Computed values

crystal  space group  case  theory  remark  bulk modulus [GPa]  experimental value
antifluorite K2S  -  -  LDA  -  26  -
Hf2W5N7  C2/m, monoclinic  -  PET-OMAD-S (machine-learned potential)  -  305  -
CrNbCN  P4/mmm, tetragonal  -  MACE-MPA-0 (machine-learned potential)  not the ground state  210  -
Ba2SrSn3O9  P-3m1, trigonal  -  SevenNet-l3i5 (machine-learned potential)  -  140  -
Zr3VN  Cmcm, orthorhombic  -  PET-OMat-S (machine-learned potential)  -  121  -
YH2Cl  P6/mmm, hexagonal  -  PBEsol  -  65  -
VPtSi  F-43m, cubic  lattice fixed to that of VNiSi  PBEsol  -  382  -
InGa2As3  I-4m2  -  PBEsol  -  61  -
zinc blende InSb  -  -  PET-MAD-S 1.6 (machine-learned potential)  -  44  bulk modulus = 47 GPa (zincblende)
LiBr  P63/mmc, hexagonal  -  r2SCAN  -  28  LiBr (NaCl structure, Fm-3m): bulk modulus = 23.8 GPa (298 K, adiabatic)
MgPbO2  P4mm, tetragonal  -  vdW-DF-cx  doubtful: it relaxed to a cell whose proportions differ from the given one's by over 8%  41  -
MgInCH  P4/mmm  -  PBEsol  -  100  -
CdGa2Se4  I-4, tetragonal  lattice fixed to that of CdGa2S4  MACE-MPA-0 (machine-learned potential)  -  63  CdGa2Se4 (defect chalcopyrite, I-4): bulk modulus = 42 GPa (high-pressure X-ray diffraction)
Zn2SeS  P-4m2, tetragonal  -  PET-MAD-S 1.6+D3(BJ) (machine-learned potential)  -  70  -
LiCuSb  P63mc, hexagonal  -  PET-OMAD-S (machine-learned potential)  -  66  -
Li2TaSbO6  R-3  -  PBE  -  148  -
WTcO6  P4/mmm, tetragonal  -  PET-OMat-S (machine-learned potential)  -  211  -
Mg3AsH3  Pm-3m, cubic  -  PBEsol  -  49  -
Ba2AuGaO4  P4/mmm  -  SevenNet-0 (machine-learned potential)  -  82  -
Cd2Zn3Te5  R3m, rhombohedral  -  SevenNet-l3i5+D3(BJ) (machine-learned potential)  -  44  -
In3Ga2AlN6  Cm, monoclinic  -  GFN1-xTB (tight binding)  -  86  -
ScInYN3  C2/m, monoclinic  -  PET-OMat-S (machine-learned potential)  -  159  -
Fe2Pt3Ni3  P4mm, tetragonal  -  PET-OMat-S (machine-learned potential)  -  145  -
TaAs  I41md, tetragonal  -  PBEsol  -  191  -